PW91 run on wurtzite CdS, biaxially strained by +2% in the (0001) plane finished: calculated bandgap = 1.00 eV [measured: unstrained CdS (greenockite, P63mc): band gap 2.4 eV]
DFT-PBEsol run on CdCO [I2_12_12_1, #24], biaxially strained by +2% in the (001) plane finished: distance from carbon to the furthest atom in its first coordination sphere = 1.431 Å, out-of-plane strain normal to (001) = -1.637 %
MS2 run on rock-salt NaBr [Fm-3m] finished: calculated minimum vertical band gap = 5.000 eV [measured: band gap 7.1 eV]
WC run on 2H-AlP finished: electron effective mass = 0.32 m_e
DFT-PBEsol run on vanadium gallium oxide (V4GaO8) [F-43m, #216] finished: volume = 9.9 Å3/atom
DFT-PBE run on scandium lutetium aluminum oxide (ScLuAl2O6) [P-3m1, #164] finished: hole eff. mass (directional harmonic avg.) = 1.161 m_e, arithmetic mean of the Voigt and Reuss shear moduli = 95.84 GPa, Young's modulus (Voigt–Reuss–Hill average) = 245.6 GPa, elastic stiffness c11 = 288.0 GPa, elastic stiffness c12 = 124.5 GPa
SevenNet-l3i5 (machine-learned potential) run on cubic LaAlO3 [Pm-3m], -1.5% uniaxial strain along [111] finished: strain-induced change in total energy = 2.711 meV/atom, uniaxial stress σ (positive in tension) = -5.254 GPa
LDA (VWN) run on tantalum ruthenium sulfide (Ta4RuS8) [P-3m1, #164], biaxially strained by +1.5% in the (0001) plane finished: D(E) averaged from about 0.4 eV below to about 0.4 eV above E_F = 0.489 states/eV per atom
PBEsol+U run on magnesium cadmium zinc oxide (MgCdZnO3) [Cm, #8], shear strain of +4.5% between the [010] and [001] directions finished: strain-induced change in total energy = 4.565 meV/atom, τ = 2.556 GPa
DFT (LDA) run on NaLaSn2O6 [Fm-3m], at 10 GPa finished: electron effective mass = 0.27 m_e
PET-OMat-S (machine-learned potential) run on D022 Al3Ta, under uniaxial strain of +2% in the [110] direction, other dimensions fixed finished: frequency of the lowest Γ-point optical mode (negative values denote imaginary frequencies) = 165.1 cm^-1
DFT-PBE run on TiO2 [P3121] finished: calculated minimum vertical band gap = 3.543 eV [measured: TiO2 (anatase, I41/amd): smallest direct gap 3.98 eV (experiment quoted from earlier work)]
HSE03 run on Cd3SeTe2 [Imm2, #44] finished: calculated bandgap = 1.09 eV
DFT (LDA) run on In3PAsBi [Imm2, #44] finished: volume = 29.4 Å3/atom
r2SCAN+rVV10 run on PdSe2 [Pa-3], started as pyrite finished: D(E) averaged from about 0.4 eV below to about 0.4 eV above E_F = 0.538 states/eV per atom, arithmetic mean of the Voigt and Reuss shear moduli = 18.62 GPa, Young's modulus (Voigt–Reuss–Hill average) = 52.54 GPa, elastic stiffness c11 = 110.9 GPa, elastic stiffness c12 = 91.41 GPa, elastic stiffness c44 = 28.69 GPa
r2SCAN+rVV10 run on BSb [P63/mmc] finished: volume = 23.6 Å3/atom